{"formula": "LaAg2Zn2", "sg": "Fmmm", "xc": "hybrid DFT (HSE06)", "theoretical band gap [eV]": 0.00}
{"formula": "PbO", "sg": "I4/m", "case": "+2.4% shear strain between [100] and [001]", "xc": "r2SCAN+rVV10", "total energy per atom referenced to zero strain [meV atom⁻¹]": 0.049, "shear stress σ_s [GPa]": 0.029}
{"formula": "Na3H2At", "sg": "I4/mmm", "case": "-2% biaxial strain in the (001) plane", "xc": "HSE06+BSE", "binding energy E_bind of the lowest momentum-direct exciton [eV]": 0.633, "E_X (lowest bright state) [eV]": 4.011, "BSE refractive index at 589 nm": 2.245}
{"formula": "Pb2SeTe", "sg": "R-3m", "xc": "HISS+SOC", "theoretical band gap [eV]": 0.19, "expt.": "PbSe0.5Te0.5 (alloy, Fm-3m): band gap = 0.3 eV (300 K, optical gap)"}
{"formula": "Ba2Bi2O2Se3", "sg": "C2/m", "xc": "hybrid DFT (HSE06)", "max. Γ phonon freq. (computed cell) [1/cm]": 557.0}
{"formula": "trigonal Pb6S5Se", "sg": "#164", "xc": "MACE-MPA-0 (machine-learned potential)", "bulk modulus K [GPa]": 49}
{"formula": "BaCu2Al", "sg": "R-3m", "case": "+2.25% uniaxial strain along [0001], other dimensions held", "xc": "DFT (LDA)", "average DOS within approximately ±0.2 eV of the Fermi level [states/eV per atom]": 0.502, "mean Fermi speed [10⁵ m/s]": 5.806, "total energy per atom referenced to zero strain [meV atom⁻¹]": 2.926, "uniaxial stress (tension positive) [GPa]": 1.990}
{"formula": "trigonal ordered Hg0.25Zn0.75Se0.5Te0.5", "sg": "#156", "xc": "DFT (r2SCAN)", "minimum optical phonon frequency ω_min at the Γ point (imaginary modes negative) [1/cm]": 19.10}
{"formula": "hexagonal HfVCN", "sg": "#187", "case": "fixed HfNbCN cell", "xc": "DFT (r2SCAN)", "remark": "doubtful", "intrinsic resistivity at 300 K [uOhm cm]": 82.4}
{"formula": "cubic RuPd3", "sg": "#221", "xc": "hybrid DFT (HSE06)", "elastic constant C44 [GPa]": 125.2, "ν_VRH": 0.304, "longitudinal wave velocity of the polycrystalline aggregate [km s⁻¹]": 5.338, "transverse acoustic velocity v_T in polycrystalline form [km s⁻¹]": 2.833, "Θ_D (elastic) [K]": 387.4}
{"formula": "orthorhombic Ti3Pt2PdZn2Al", "sg": "#38", "xc": "DFT (LDA)", "average DOS within approximately ±0.2 eV of the Fermi level [states/eV per atom]": 0.630}
{"formula": "tetragonal CuInSiTe4", "sg": "#82", "xc": "DFT (r2SCAN)", "minimum optical phonon frequency ω_min at the Γ point (imaginary modes negative) [1/cm]": 53.36, "average electronic part of the relative permittivity": 9.616, "isotropically averaged refractive index n(λ → ∞)": 3.101}
{"formula": "tetragonal BaSnN2", "sg": "#129", "xc": "DFT (r2SCAN)", "V/N [Å³/atom]": 17.9}
{"formula": "CdI2-type SiS2", "sg": "P-3m1", "xc": "r2SCAN+D4", "V/N [Å³/atom]": 18.3, "expt.": "SiS2 (I-42d): volume = 21.34 Å³/atom (diffraction)"}
{"formula": "hexagonal Ti6AgAl", "sg": "#187", "xc": "DFT (r2SCAN)", "mass per unit volume [g/cm3]": 5.212, "mean nearest-neighbor separation [angstrom]": 2.830, "a-axis length [angstrom]": 5.741, "c-axis lattice parameter [angstrom]": 4.711, "average nearest-neighbor distance at the 12-coordinate Al site [angstrom]": 2.860}
{"formula": "cubic MgY3N", "sg": "#221", "xc": "WC", "longitudinal wave velocity of the polycrystalline aggregate [km s⁻¹]": 5.704, "transverse acoustic velocity v_T in polycrystalline form [km s⁻¹]": 3.371, "Θ_D (elastic) [K]": 393.4}